crystal & space group & case & theory & remark & result & experimental value \\
\hline
alpha-Fe₂O₃ & - & - & revPBE & - & formation enthalpy -1.16 eV/atom & formation enthalpy = -825 kJ/mol (dehydrated at 400 C) \\
1T-ZrS2 & P-3m1 & - & revPBE+D3 & the highest of several in any direction & Γ-point LO phonon wavenumber 351 1/cm & - \\
B1 RbF & - & - & r2SCAN0 & - & calculated direct band gap 8.99 eV & band gap = 10.4 eV \\
hexagonal Laves phase TaFe₂ & - & - & DFT (PBEsol) & - & cell volume per atom 12.3 Å^3/atom & - \\
CeIn3 & Pm-3m & - & HSEsol & - & lattice parameter along the a axis 4.667 Å & a = 4.69 Å (single crystal, powder X-ray diffraction) \\
hexagonal Fe₂BP₃O₁₂ & P6₃/m & - & r2SCAN+rVV10 & in its own antiferromagnetic order & magnetic moment per atom 0.00 Bohr magnetons per atom & - \\
rock-salt CaTe & - & - & r2SCAN+rVV10 & - & cohesive energy 4.29 eV/atom & cohesive energy = 662 kJ/mol, or 3.43 eV per atom (heats of formation) \\
tetragonal Mo₂N & I4₁/amd & - & DFT-LDA & - & lattice parameter along the a axis 4.190 Å; lattice constant c 7.912 Å & a = 4.204 Å (β, tetragonal) \\
Ti₃AlC₂ MAX phase & - & - & r2SCAN0 & the same as without the splitting, since it is a metal in r²SCAN0 & highest Γ-point phonon frequency including LO-TO splitting 686 1/cm & - \\
orthorhombic NdScO₃ & Pnma & r2SCAN-optimized structure & DD-r2SCANH & 4f levels left out & calculated direct band gap 7.02 eV & NdScO3 (Pnma): band gap = 5.52 eV (film, ellipsometry) \\
chalcopyrite CdGeAs₂ & I-42d & - & optB88-vdW & - & bulk modulus 54 GPa & bulk modulus = 69.7 GPa \\
PdGa & P213 & - & r2SCAN meta-GGA & - & v_L 4.75 km/s; transverse sound velocity v_t 2.39 km/s; Debye temperature 325 K & - \\
cubic HgTe & F-43m & - & optB86b-vdW & without LO-TO splitting & top zone-centre optical mode 103 1/cm & HgTe (zinc blende, F-43m): highest zone-centre phonon = 116 cm⁻¹ (film, 1.5 K, resonant Raman scattering) \\
rock-salt TmTe & - & explicit 4f valence electrons & DFT-LDA & - & magnetic moment per atom 0.55 Bohr magnetons per atom & - \\
CeS & Fm-3m & - & PET-OMat (a learned potential that was trained on PBE), at its own relaxed structure and not DFT's & - & formation enthalpy -2.04 eV/atom & formation enthalpy = -459.4 kJ/mol (298 K) \\
bcc Cr & - & - & r2SCAN+D3 & - & shear modulus (isotropic average) 128 GPa; E_iso 279 GPa; effective isotropic Poisson ratio 0.0900; elastic tensor component C11 324 GPa; elastic tensor component C12 8.0 GPa; elastic tensor component C13 8.0 GPa & shear modulus = 115 GPa (handbook value), Young's modulus = 280 GPa (bulk), Poisson's ratio = 0.21 (isotropic), C11 = 350 GPa (bcc), C12 = 67.8 GPa (single crystal, 300 K) \\
α-quartz-type GaAsO₄ & P3₁21 & - & r2SCAN meta-GGA & - & shear modulus (isotropic average) 22.9 GPa; E_iso 57.2 GPa; effective isotropic Poisson ratio 0.247; elastic tensor component C11 55.2 GPa; elastic tensor component C12 22.4 GPa; elastic tensor component C13 24.2 GPa & C11 = 59.32 GPa (single crystal, Brillouin spectroscopy), C12 = 21.1 GPa (single crystal, Brillouin spectroscopy) \\
sursassite (Mn₂Al₃Si₃O₁₁(OH)₃) & - & - & optB88-vdW & - & shear modulus (isotropic average) 77.3 GPa; E_iso 195 GPa; effective isotropic Poisson ratio 0.262; elastic tensor component C11 219 GPa; elastic tensor component C12 89.1 GPa; elastic tensor component C13 83.5 GPa & - \\
matlockite-type BaClF & P4/nmm & - & revPBE & - & cell volume per atom 25.1 Å^3/atom & volume = 23.56 Å³/atom (diffraction) \\
orthorhombic LaPt & Cmcm & - & BLYP & - & lattice parameter along the a axis 4.081 Å; b-axis lattice constant 11.653 Å; lattice constant c 4.587 Å & a = 3.974, b = 11.037, c = 4.558 Å (on the paper's own axes) \\
orthorhombic perovskite LaGaO₃ & - & - & DFT (PBEsol) & - & formation enthalpy -2.77 eV/atom & - \\
CsCl-type TmAu & - & - & r2SCAN meta-GGA & - & cell volume per atom 21.8 Å^3/atom & volume = 21.80 Å³/atom (diffraction) \\
ReSi & P213 & - & BLYP & - & formation enthalpy -0.04 eV/atom & formation enthalpy = -10.2 kcal/mol (cubic) \\
titanite-type CaSi₂O₅ & C2/c & - & DFT (PBE) & - & calculated direct band gap 4.99 eV & - \\
vacancy-ordered layered perovskite Cs₃Bi₂Br₉ & - & at the r2SCAN+rVV10 geometry & G0W0@HSE06 & - & calculated direct band gap 4.27 eV & band gap = 2.54 eV (undoped) \\
diaspore (AlO(OH)) & Pnma & - & rev-vdW-DF2 & - & lattice parameter along the a axis 9.468 Å; b-axis lattice constant 2.860 Å; lattice constant c 4.403 Å & a = 9.421, b = 2.845, c = 4.401 Å (diffraction, on the paper's own axes) \\
chalcopyrite LiInTe₂ & - & - & RPBE & - & formation enthalpy -0.66 eV/atom & - \\
α-ThSi2-type LaSi₂ & - & - & BEEF-vdW & - & cell volume per atom 21.7 Å^3/atom & - \\
monoclinic LiV₃O₈ & P2₁/m & - & vdW-DF2 & without LO-TO splitting & top zone-centre optical mode 990 1/cm & - \\
cubic RbBH4 & F-43m & - & r2SCAN meta-GGA & - & shear modulus (isotropic average) 8.61 GPa; E_iso 21.4 GPa; effective isotropic Poisson ratio 0.245; elastic tensor component C11 34.2 GPa; elastic tensor component C12 3.9 GPa; elastic tensor component C13 3.9 GPa & - \\
CsCl-type TmCd & - & - & B3LYP & - & formation enthalpy -0.35 eV/atom & - \\
orthorhombic Pd(IO₃)₂ & Pbca & - & HSE06 hybrid DFT & - & cell volume per atom 16.3 Å^3/atom & volume = 14.76 Å³/atom (293 K, diffraction) \\